Calculated properties

[GGA-PBEsol] UAuCu4 (space group No. 216), substitutional zinc on the copper site, dopant: Zn, 6.25% (remark: not the ground state): density of states within about 0.4 eV of the Fermi level = 1.362 states/eV per atom, spin polarisation near the Fermi level = 73.94 %, net spin moment of the cell = 5.657 μB, largest spin moment on one atom = 1.482 μB
[HSE03] Mg3Y3AgCuZn (space group P3), In substituting for Zn, 1 in 6: density of states within about 0.4 eV of the Fermi level = 0.715 states/eV per atom
[r2SCAN+rVV10] BaAg2F8 (space group I422): calculated widest gap near the Fermi level = 2.065 eV, calculated gap between filled and empty levels = 2.065 eV
[r2SCAN+D4] SiSe (space group No. 36), nanosheet, 3L: electron affinity = 4.17 eV
[GGA-PBEsol] scheelite LuPO4, (001) surface plane, 5.5 Å thick: ionization potential = 7.28 eV
[optPBE-vdW] Sc6Al2O (space group No. 225) (remark: doubtful: it includes the strain energy of another functional's geometry): formation energy = -0.96 eV per atom
[MS1] Fr2PoCl4Br2 (space group No. 139): mean electron effective mass = 0.72 electron masses
[r²SCAN] Pb2CdS3 (space group No. 63), (001) surface plane, 11.7 Å thick: ionization potential = 4.69 eV
[TM] Sr4CrFeO6 (space group No. 12) (remark: not the ground state; doubtful: the run may have ended in a false, metastable or unconverged electronic or spin state): net magnetic moment = 0.50 μB per atom
[r2SCAN+SOC] FrTl2Cl3 (space group No. 139), (100) surface plane, 4.7 Å thick: calculated smallest direct gap = 3.963 eV
[GGA-PBEsol] fct CoPt: net magnetic moment = 1.09 μB per atom [experimental value: net moment 1.2 μB/atom]
[r²SCAN] GaAl7As4Sb4 (space group R3m), neutral Sb vacancy (site 2 of 4), 48-atom cell, from the pure elements (remark: doubtful: it includes the strain energy of another functional's geometry): formation energy = 3.24 eV
[r²SCAN] MgLa3Al, (001) surface slab, approximately 11 Å in thickness, {110}-oriented in the parent tetragonal frame, lutetium in place of the outermost lanthanum: density of states within about 0.2 eV of the Fermi level = 0.925 states/eV per atom
[rev-vdW-DF2] Y5S7 (space group No. 12), substitutional bromine on the sulfur site (site 2 of 4), 1 out of 21 (remark: doubtful: it includes the strain energy of another functional's geometry): substitution energy = 0.96 eV
[HSE] Si3CGe2 (space group Cm): density of states within about 0.4 eV of the Fermi level = 0.014 states/eV per atom
[SCAN] Sr2PtLi (space group No. 8): density of states within about 0.4 eV of the Fermi level = 0.558 states/eV per atom
[GGA-PBEsol] Nb5AlSn2 (space group C2/c), Ta substituting for Nb (15-fold site), 1 in 20: substitution energy = 0.23 eV
[HSE] AuAl7 (space group Fm-3m) (remark: doubtful): density of states within about 0.4 eV of the Fermi level = 0.298 states/eV per atom
[GGA-PBEsol] Pd2Ag7 (space group No. 189): formation energy = 0.01 eV per atom
[HSE] InGa3Se4, neutral Se vacancy (site 2 of 4) in a sheet, 32-atom cell, from the pure elements (remark: doubtful: it includes the strain energy of another functional's geometry): formation energy = 3.27 eV
[HSE12s] Fe6PdNi5 (space group Cmmm) (remark: doubtful: the cells may be in different spin or electronic states, so their differences needn't come from the stated change): net magnetic moment = 1.93 μB per atom
[r2SCAN+D3(BJ)] BiSb2Te3 (space group No. 164): lattice constant a = 4.344 Å, lattice constant c = 24.21 Å
[vdW-DF-cx] Li2BaAsP (space group No. 42): bulk modulus = 42 GPa
[DFT-LDA] Hf2TaS3Se3 (space group P3m1), neutral Se vacancy (site 3 of 3), 36-atom cell: density of states within about 0.4 eV of the Fermi level = 0.405 states/eV per atom
[HSE06+D3(BJ)] VPtSe4 (space group C2/m): net magnetic moment = 0.17 μB per atom
[r2SCAN+rVV10+SOC] Ag2CrBr6 (space group R-3), sheet, 1 layer: ionization potential = 6.50 eV
[rev-vdW-DF2] skippenite (Bi2Se2Te), substitutional lithium on the bismuth site, 1 out of 14: calculated widest gap near the Fermi level = 0.770 eV, calculated gap between filled and empty levels = 0.000 eV [experimental value: undoped Bi2Se2Te (alloy, R-3m): band gap 0.25 eV (ARPES at 10-80 K)]
[rVV10] Ti2Cl3I3 (space group Amm2), Ru substituting for Ti, 1 in 8: density of states within about 0.4 eV of the Fermi level = 0.855 states/eV per atom, spin polarisation near the Fermi level = 8.52 %, net spin moment of the cell = 0.415 μB, largest spin moment on one atom = 0.150 μB
[GGA-PBEsol] ScNi6Si6 (space group No. 191): formation energy = -0.67 eV per atom
[DFT-LDA] BaAl2Se2Te2 (space group No. 66), substitutional phosphorus on the selenium site, 1 out of 8 (remark: doubtful: the moment doesn't fit the electron count, so bands are partly filled on this k-mesh): net spin moment of the cell = 0.859 μB, largest spin moment on one atom = 0.491 μB
[RS-DDH] ordered Sc0.875In0.125N (space group No. 47): calculated widest gap near the Fermi level = 1.079 eV, calculated gap between filled and empty levels = 1.079 eV
[GGA-PBEsol] B2 TiCo (space group Pm-3m), Lu substituting for Ti, 1 in 16: density of states within about 0.4 eV of the Fermi level = 1.104 states/eV per atom, spin polarisation near the Fermi level = 9.17 %, largest spin moment on one atom = 0.747 μB